MgSiO3 [R32] (+1.2% uniaxial strain along [1-100]) was studied in HSE06@PBE, where its theoretical lowest direct bandgap equals 6.880 eV. In the lab, unstrained MgSiO3 (enstatite, Pbca) shows a band gap of 8.8 eV (300 K, normal-incidence specular reflectance).

RuO₄ [P4̄3n] (at 0.5 GPa) was studied in r2SCAN+D3(BJ), where its theoretical lowest direct bandgap equals 2.553 eV.

Within HSE06@PBE, As2SiWO8 [Pm] is found to have a theoretical lowest direct bandgap of 3.785 eV.

GeSc₄Te₇ [P3̄m1] was studied in PBE0, where its theoretical lowest direct bandgap equals 2.461 eV.

Within r2SCAN0, ZB GaAs (+1.6% uniaxial strain along [110]) is found to have a theoretical lowest direct bandgap of 1.765 eV. In experiments on unstrained GaAs (F-43m), the band gap is 1.4 eV (300 K).

Within PBE, a two-dimensional (2D) nanosheet of Sn₄SSe₇ is found to have a theoretical lowest direct bandgap of 0.879 eV.

Ga₈P₇As [F4̄3m] (+0.75% biaxial strain in the (111) plane) was studied in PBE, where its theoretical lowest direct bandgap equals 1.202 eV.

GaInN₂ [P4̄m2] was studied in HSE06@PBE, where its theoretical lowest direct bandgap equals 1.344 eV. In the lab, In0.5Ga0.5N (alloy, wurtzite, P63mc) shows a band gap of 1.75 eV (film, 295 K, optical absorption).

Within r2SCAN+D3(BJ), SnO [Pmn21] is found to have a theoretical lowest direct bandgap of 2.185 eV. As measured, SnO (P4/nmm) has a smallest direct gap of 2.5 eV.

Within HSE06, CsCuCl3 [C2221] is found to have a theoretical lowest direct bandgap of 0.804 eV. As measured, CsCuCl3 (hexagonal, P6122) has an optical gap of 2.2 eV (film, 298 K, direct, UV-Vis Tauc plot).

Within HSE06, Sn₂ScKO₆ [P4/mmm] is found to have a theoretical lowest direct bandgap of 3.959 eV.

Within PBEsol, AlInP₂ [P3m1] (+1% biaxial strain in the (0001) plane, other dimensions held) is found to have a theoretical lowest direct bandgap of 1.147 eV. Experiment gives Al0.5In0.5P (alloy, F-43m) a smallest direct gap of 2.69 eV (film, 5 K).

Within LDA, alpha-V₂O₅ [Pmmn] (remark: doubtful: it relaxed to a cell whose proportions differ from the given one's by over 8%) is found to have a theoretical lowest direct bandgap of 1.801 eV. Experiment gives it a smallest direct gap of 2.3 eV (powder, diffuse reflectance).

KCsCl₂ [R3̄m] (at 4 GPa) was studied in GW (G0W0@PBEsol), where its theoretical lowest direct bandgap equals 8.012 eV.

AlBP₂ [R3m] (at 4.5 GPa) was studied in AM05, where its theoretical lowest direct bandgap equals 1.560 eV.

Within LDA, InTlCs₂F₆ [Fm3̄m] (on the lattice of Cs2TlFeF6) is found to have a theoretical lowest direct bandgap of 4.112 eV.

InAlPAs [Pmm2] (-2% uniaxial strain along [100]) was studied in PBEsol+D3(BJ), where its theoretical lowest direct bandgap equals 0.948 eV.

H2ZnSO5 [P-1] (-1.2% biaxial strain in the (100) plane) was studied in PBEsol, where its theoretical lowest direct bandgap equals 4.517 eV.

Within GW (G0W0@PBE), sinoite (Si₂N₂O) (-3% biaxial strain in the (001) plane, other dimensions held) is found to have a theoretical lowest direct bandgap of 7.705 eV.

Within LDA, AlGaIn₂O₆ [P6̄m2] is found to have a theoretical lowest direct bandgap of 2.332 eV.

Within GLLB-SC, AlGaN₂ [P3m1] (+2% biaxial strain in the (0001) plane, other dimensions held) is found to have a theoretical lowest direct bandgap of 3.484 eV.

Within PBEsol0, GaAlSc₄N₆ [C2/m] (+2.4% biaxial strain in the (001) plane) is found to have a theoretical lowest direct bandgap of 3.303 eV.

Mg₂HgSeTe₂ [P3m1] (+2.4% biaxial strain in the (0001) plane, other dimensions held) was studied in r2SCAN, where its theoretical lowest direct bandgap equals 0.854 eV.

Within GW (G0W0@PBE), GaInSe₂ [Pm] is found to have a theoretical lowest direct bandgap of 1.145 eV.

Within LAK, PbCdSSe [R3m] is found to have a theoretical lowest direct bandgap of 1.954 eV.

Within HSE06@PBE, SnSi₅C₆ [Cm] (-3% biaxial strain in the (001) plane, other dimensions held) is found to have a theoretical lowest direct bandgap of 2.389 eV.

Within PBE+D3(BJ), CdSiN₂ [R3m] (on the lattice of ZnSiN2) is found to have a theoretical lowest direct bandgap of 0.214 eV.

Ga₂TeSe [R3m] (at 2 GPa) was studied in GW (G0W0@PBE), where its theoretical lowest direct bandgap equals 0.918 eV. Measurements on GaTe0.5Se0.5 (alloy, monoclinic, C2/m) find a band gap of 1.8 eV (nanostructure, photoluminescence).

Within HSEsol, SnO₂ [P3₁21] is found to have a theoretical lowest direct bandgap of 3.336 eV. Experimentally, SnO2 (P42/mnm) has a band gap of 3.6 eV (0 K).

Within PBE, tetragonal PbTiO3 [P4mm] is found to have a theoretical lowest direct bandgap of 2.256 eV.

Within mBJ, ZnMgO₂ [P3m1] is found to have a theoretical lowest direct bandgap of 3.223 eV. Experiment gives ZnMgO2 (alloy, P63mc) a band gap of 4.5 eV (film).

Within HSE06@PBE, Ga₄TeSeS₂ [P3m1] is found to have a theoretical lowest direct bandgap of 1.046 eV.